DFT-r2SCAN gives Hg4Ni4OF13 [#216] a net magnetization of 0.0 μB per atom. Boltzmann equation in PET-MAD, on a structure that the potential relaxed and DFT didn't gives Al2TeO6 [#136] (temperature: 300) a coherence fraction κC/κL at 300 K (MLIP, BTE) of 1.43 %, a fraction of the scattering of heat-carrying phonons arising from four-phonon (4ph) processes at 300 K in a Boltzmann transport calculation with a machine learning interatomic potential (MLIP) of 2.1 %, a Λ at κ_cum/κL = 0.5 (MLP-based phonon BTE, 300 K) of 84.4 nm, an aa component of the lattice thermal conductivity tensor at 300 K (phonon Boltzmann equation, ML interatomic potential) of 28.61 W/(m K), a lattice thermal conductivity along the b axis at 300 K from the Boltzmann transport equation with a machine-learning potential of 28.61 W/(m K) and a c-axis lattice thermal conductivity at 300 K from the Boltzmann transport equation with a machine-learned potential of 35.21 W/(m K). DFT-PBEsol gives LiBe3Al2 [#194] a ΔHf of 0.1 eV/atom. DFT-HSE06 predicts that CaMgZn2O4 [#36] has a computed bandgap energy of 3.7 eV. DFT-r2SCAN predicts that TiMo2C2 [Cmcm] has a net magnetization of 0.0 μB per atom. DFT-r2SCAN gives HfTi2TaN4 [#187] a ΔHf of -1.7 eV/atom. r²SCAN, on the structure from HSEsol, of the electrons alone, at long wavelengths predicts that AlAs3Te6 [#8] has a refractive index n (r2SCAN) of 4.727 and a birefringence calculated with r²SCAN of 1.507. r²SCAN+U gives ZrV3O8 [#7] a volumetric mass density of 5.06 g/cm³ and an energy relative to competing phases of 10 meV/atom. r²SCAN+rVV10 predicts that VSbO4 [#11] has a volumetric mass density of 4.30 g/cm³, an energy relative to competing phases of 48 meV/atom and an atomisation energy per atom of 5.28 eV/atom. Measurements on VSbO4 (P42/mnm) find a density of 5980 kg/m³, or 5.98 g/cm³. DFT-r2SCAN predicts that Ba4IrO6 [R-3c] has an incompressibility of 88 GPa. DFT-r2SCAN gives Rb2NiAs2 [Cmcm] an ion-clamped dielectric constant of 7.48. r²SCAN+rVV10 gives the (010) surface of Ag2Hg2InAsSe6 [Cm] a VBM depth below vacuum of 5.5 eV. r²SCAN+rVV10, from the optical spectrum predicts that Rb12Ag3O5 [#150] has a Drude plasma frequency of 2.59 eV. DFT-r2SCAN gives the (221) surface of FeCoPt2 [P4/mmm] a work function Φ of 4.6 eV. DFT-r2SCAN gives LiAl2PS2 [Pnnm] a V/N of 20 A^3/atom. DFT-HSE06 predicts that NaMg2Br5 [#63] has a net magnetization of 0.0 μB per atom. r²SCAN+rVV10 gives Tl2NiAs4Se8 [P-1] a computed bandgap energy of 0.8 eV. BEEF-vdW against the same mixture relaxed again predicts that LaV2B6 [#71] (compare: mixture) has a BEEF-vdW energy relative to the mixture of competing phases of 49 meV/atom. DFT-PBEsol gives CaTiTaVCo2RuSb4 [R3m] a ΔHf of -0.5 eV/atom. linear response in r²SCAN predicts that ZnGaAl [#156] has a dimensionless e-ph coupling constant of 0.76. strained cells' levels (r²SCAN, without spin-orbit coupling) gives Ga4SnO8 [#12] a CBM deformation potential E_def of 7.4 eV. DFT-r2SCAN gives TaCuSi [#129] an incompressibility of 208 GPa. r²SCANh gives BaZrO3 [#221] a low-frequency dielectric constant of 49. As measured, BaZrO3 (cubic perovskite, Pm-3m) has a static permittivity of 40 (ceramic, 10 K, dielectric spectroscopy). DFT-r2SCAN gives the (0001) surface of Ta3SiO6 [R-3m] a work function Φ of 7.2 eV. r²SCAN+rVV10 gives CuAlTe2 [Pmc21] a computed minimum vertical gap between the valence and conduction bands of 1.22 eV. When CuAlTe2 (I-42d) is measured, the band gap is 2.06 eV. DFT-HSE06 predicts that MgScCrS4 [#74] has a computed minimum vertical gap between the valence and conduction bands of 2.67 eV. DFT-r2SCAN gives ordered CsHg0.5Cd0.5Br3(210) [#225] a specific surface energy of 0.1 J/m². DFT-r2SCAN gives TaBO4(100) [#88] a specific surface energy of 0.8 J/m². Boltzmann equation in r²SCAN+rVV10 gives ordered In0.5Ga0.5Se [#187] (temperature: 300) a Tr(κL)/3 at 300 K from DFT (r2SCAN) and the Boltzmann transport equation of 9.25 W/(m K), a lowest directional κL at 300 K (r2SCAN, phonon BTE) of 0.86 W/(m K), a κL,max/κL,min (r2SCAN+vdW, 300 K) of 15.7, a mean fractional phonon linewidth ⟨Γ/ω⟩ at T = 300 K from vdW-corrected r²SCAN of 0.8 % and a ratio of coherence conductivity κc to total lattice thermal conductivity κL at 300 K (BTE with the r2SCAN functional) of 0.53 %. DFT-r2SCAN predicts that Ni2B(110) [#225] (no spin) has a specific surface energy of 2.3 J/m². r²SCAN+rVV10 gives LuBiSe2(01-12) [#166] a work function Φ of 4.4 eV. r²SCAN+rVV10, at 300 K with vibrations predicts that Cd4Mn5SbTe8 [#119] has a vibrationally corrected r²SCAN volume at 300 K of 32.54 A^3/atom.